First-principles data

compound  space group  experiment  theory  remark  result
orthorhombic MgGeN2  Pna21  MgGeN2 (Pna21): band gap = 4.28 eV (film, optical transmittance)  HSE06 hybrid DFT  -  calculated direct band gap 4.15 eV; bandgap calculated with spin–orbit coupling (SOC) 4.15 eV
InSb(110)/BaSrTi2O6(100) [perovskite (110)] stack  -  -  r2SCAN+rVV10  -  interfacial work of separation 0.623 J/m2; shortest distance across the interface 2.17 Å; potential step due to the interface dipole 0.765 eV
As1 Rh1 Ti1  No. 62  -  r2SCAN meta-GGA  -  bulk modulus B_0 194 GPa
(001) Co1 Ni1 surface  No. 57  -  r2SCAN meta-GGA  -  surface energy 2.22 J/m2
beta-MgPd3  No. 221  -  r2SCAN meta-GGA  -  E_f -0.46 eV atom⁻¹
MoTe2 on HfSe2  -  -  r2SCAN+rVV10 with HSE06 band edges  -  conduction band discontinuity ΔE_c (positive if higher in MoTe2) 0.950 eV
CoSn2(110)/HgF2(100) Schottky contact  -  -  r2SCAN+rVV10 with HSE06 band edges  this method failed a lab check: a barrier's change between two metals on one substrate  n-type Schottky barrier 0.0138 eV; p-type Schottky barrier 2.47 eV
SrCl2(111)/Si(111) stack  -  -  r2SCAN+rVV10  -  shortest distance across the interface 2.28 Å
PbF2(111)/BaF2(111) stack  -  -  r2SCAN+rVV10  -  interfacial work of separation 0.807 J/m2; shortest distance across the interface 2.52 Å; potential step due to the interface dipole 0.375 eV
Sb3Ti on amorphous HfO2  -  -  r2SCAN meta-GGA  a learned potential made the glass  metal work function after separation from the dielectric 4.21 eV; rigid work of separation 0.702 J/m2
interface of In0.375Ga0.625As0.125Sb0.875 with Al0.5Ga0.5As0.1875Sb0.8125 (substrate: GaSb(001))  -  -  HSE06 + SOC  -  conduction band discontinuity ΔE_c (positive if higher in Al0.5Ga0.5As0.1875Sb0.8125) 0.514 eV; valence band discontinuity ΔE_v (positive if higher in In0.375Ga0.625As0.125Sb0.875) 0.307 eV; calculated band gap of In0.375Ga0.625As0.125Sb0.875 0.300 eV; calculated band gap of Al0.5Ga0.5As0.1875Sb0.8125 1.12 eV
AlGa3N4(010) [wurtzite (11-20)]/4H SiC(11-20) stack  -  -  r2SCAN+rVV10  -  interfacial work of separation 4.74 J/m2; shortest distance across the interface 1.79 Å; potential step due to the interface dipole -1.29 eV
CdBr2(0001) [4H polytype]/Mg4Nb2O9(0001) stack  -  -  r2SCAN+rVV10  -  interfacial work of separation 0.346 J/m2; shortest distance across the interface 2.84 Å; potential step due to the interface dipole 0.00741 eV
Y5Si3(10-10)/SrS(100) stack  -  -  r2SCAN+rVV10  this method failed a lab check: work of separation  interfacial work of separation 0.971 J/m2
In0.4375Ga0.5625As/In0.125Al0.625Ga0.25As on In0.5Al0.5As(001)  -  -  HSE06 + SOC  -  conduction band discontinuity ΔE_c (positive if higher in In0.125Al0.625Ga0.25As) 0.729 eV; valence band discontinuity ΔE_v (positive if higher in In0.4375Ga0.5625As) 0.229 eV; calculated band gap of In0.4375Ga0.5625As 0.645 eV; calculated band gap of In0.125Al0.625Ga0.25As 1.60 eV
CuAlS2(110) grown on hexagonal CdS(11-20)  -  -  r2SCAN+rVV10 with HSE06 band edges  -  valence band discontinuity ΔE_v (positive if higher in CuAlS2) 0.845 eV; conduction band discontinuity ΔE_c (positive if higher in CuAlS2) 1.79 eV
hexagonal GaN(10-10)/FeP2(010) stack  -  -  r2SCAN+rVV10  -  interfacial work of separation 1.36 J/m2; shortest distance across the interface 1.76 Å; potential step due to the interface dipole -1.19 eV
NaI(110)/Ca2SnO4(010) stack, coincidence cell 2  -  -  r2SCAN+rVV10  -  interfacial work of separation 0.615 J/m2; shortest distance across the interface 2.27 Å; potential step due to the interface dipole 1.46 eV
copper containing dissolved strontium at 700 kelvin  -  -  r2SCAN meta-GGA  -  GB segregation free energy -1.95 eV; minimum segregation energy -2.33 eV; solute-induced volume change ΔV per solute atom 20.6 Å³
TiSi2(111) [Fddd]/MgSb2O6(100) stack  -  -  r2SCAN+rVV10  this method failed a lab check: work of separation  interfacial work of separation 2.49 J/m2
Al2 Ni1 Zn1  No. 136  -  DFT (PBEsol)  -  ρ 4.99 g/cm³; energy above the lowest-energy combination of other phases 50 meV atom⁻¹; DOS at E_F 0.19 per eV per atom
F-43m GaAs(110) on F-43m BeS(110)  -  -  r2SCAN+rVV10 with HSE06 band edges  -  valence band discontinuity ΔE_v (positive if higher in GaAs) 2.04 eV; conduction band discontinuity ΔE_c (positive if higher in GaAs) -0.735 eV
cubic CdSe(110)/HfS3(001) stack  -  -  r2SCAN+rVV10  -  interfacial work of separation 0.231 J/m2; shortest distance across the interface 3.51 Å; potential step due to the interface dipole 0.180 eV
Fm-3m TiN(100) on I4/mmm BaO2(001)  -  -  r2SCAN+rVV10  this method failed a lab check: work of separation  interfacial work of separation 1.21 J/m2
BeZn2P2  P42/nmc  -  r2SCAN meta-GGA  -  epitaxial strain on silicon (001) at the optimal symmetry-conserving lattice match 0.3 %; minimum coincidence cell area A_min on Si(001) (misfit ≤ 2%) 59 Å²; misfit strain for the best simple symmetry-preserving match to Si(001) 0.3 %; epitaxial strain on Si(001) (best simple match) 0.3 %
Rb2S(110)/Rb2S3(100) stack  -  -  r2SCAN+rVV10  -  interfacial work of separation 0.255 J/m2; shortest distance across the interface 3.27 Å; potential step due to the interface dipole -1.05 eV
interface of NaSbO3 with PbTiO3 (substrate: NaSbO3(001))  -  -  a dielectric-dependent hybrid + SOC  -  valence band discontinuity ΔE_v (positive if higher in NaSbO3) -2.34 eV; calculated band gap of NaSbO3 3.82 eV; calculated band gap of PbTiO3 2.22 eV
SrSi6N8(100)/MgSb2O6(100) stack  -  -  r2SCAN+rVV10  -  interfacial work of separation 3.65 J/m2; shortest distance across the interface 1.65 Å; potential step due to the interface dipole -0.486 eV
Mo2N(001)/hexagonal BN(0001) Schottky contact  -  -  r2SCAN+rVV10 with HSE06 band edges  this method failed a lab check: a barrier's change between two metals on one substrate  n-type Schottky barrier 1.63 eV; p-type Schottky barrier 3.89 eV
Fm-3m TaC(100) on P63/mmc Ru(0001), fit 4  -  -  r2SCAN+rVV10  -  interfacial work of separation 3.52 J/m2; shortest distance across the interface 2.07 Å; work function of TaC minus that of Ru -1.42 eV
P63/mmc MoTe2(0001) on Pnma SnSe(100)  -  -  r2SCAN+rVV10  -  interfacial work of separation 0.395 J/m2; shortest distance across the interface 3.65 Å; potential step due to the interface dipole 0.00466 eV
IrO2(100)/ZnSb2O6(100) Schottky contact  -  -  r2SCAN+rVV10 with HSE06 band edges  this method failed a lab check: a barrier's change between two metals on one substrate  n-type Schottky barrier -0.000593 eV; p-type Schottky barrier 2.81 eV